Computed values

Formula, Symmetry, System, Functional, Remark, Highest zone-center phonon frequency [cm-1], measured
ε-TiH2, I4/mmm, +2.25% shear strain between [001] and [110], PET-OMAD-S (machine-learned potential), without LO-TO splitting, 1341, -
zinc blende aluminum phosphide, -, +1.6% biaxial strain in the (110) plane, DFT (LDA), without LO-TO splitting, 436, "unstrained AlP (sphalerite, F-43m): zone-centre TO phonon 439 cm⁻¹ (298 K)"
ZnAl2Se4, I-4, -, PET-OMAD-S (machine-learned potential), without LO-TO splitting, 374, -
hcp rhenium, P6_3/mmc, -, DFT-PBEsol, without LO-TO splitting, 116, -
CoVSi, F-43m, -, DFT-PBEsol, without LO-TO splitting, 373, -
GaAl2PN2, Cm, -, PET-OMAD-S (machine-learned potential), without LO-TO splitting, 668, -
GaSc2N3, Immm, -, DFT-PBEsol, without LO-TO splitting, 595, -
wurtzite boron nitride, -, -, PET-OMAD-S (machine-learned potential), without LO-TO splitting, 1132, "BN (hexagonal, P63/mmc): highest zone-centre phonon 1370 cm⁻¹ (Lorentz oscillator parameters from literature infrared data)"
AgCuAl2, Fm-3m, -, DFT (LDA), without LO-TO splitting, 245, -
Mg2CaSb2, P-3m1, -1.5% biaxial strain in the (0001) plane, DFT-PBEsol, without LO-TO splitting, 251, -
cadmium sulfide, P6_3/mmc, -, PET-OMAD-S (machine-learned potential), without LO-TO splitting, 263, "CdS (F-43m): highest zone-centre phonon 246 cm⁻¹ (film, 4.1 nm, 100 K, in situ resonant Raman)"
NbSiC, P4/nmm, -, DFT-PBEsol, without LO-TO splitting, 736, -
Mo2W, I4/mmm, -, DFT-PBEsol, without LO-TO splitting, 259, -
InAgLi2, F-43m, -, DFT-PBEsol, without LO-TO splitting, 354, -
B2 YMg, -, -, AM05, without LO-TO splitting, 231, -
InAl2PAs2, P3m1, -, DFT-PBEsol, without LO-TO splitting, 413, -
Al2RhLi, Fm-3m, -, DFT-PBEsol, without LO-TO splitting, 455, -
alpha-GeTe, R3m, -, CHGNet 0.3.0 (machine-learned potential), without LO-TO splitting, 47, highest zone-centre phonon 123 cm⁻¹ (Raman)
zinc selenide, -, at 1 GPa, DFT-PBE, without LO-TO splitting, 201, "ZnSe (zinc blende, F-43m) at ambient pressure: highest zone-centre phonon 205 cm⁻¹ (powder, 300 K, Raman scattering)"
Cu3SbTe4, P-43m, -, DFT (LDA), without LO-TO splitting, 172, -
half-Heusler AlLiSi, -, "+2% biaxial strain in the (110) plane, other dimensions held", DFT-PBEsol, without LO-TO splitting, 359, -
rock-salt ZrN, Fm-3m, -, DFT (LDA), without LO-TO splitting, 512, -
MoWTaAs3, P3m1, -, SevenNet-0 (machine-learned potential), without LO-TO splitting, 253, -
B2AsSb, R3m, +1.5% biaxial strain in the (11-20) plane, DFT-PBEsol, without LO-TO splitting, 650, -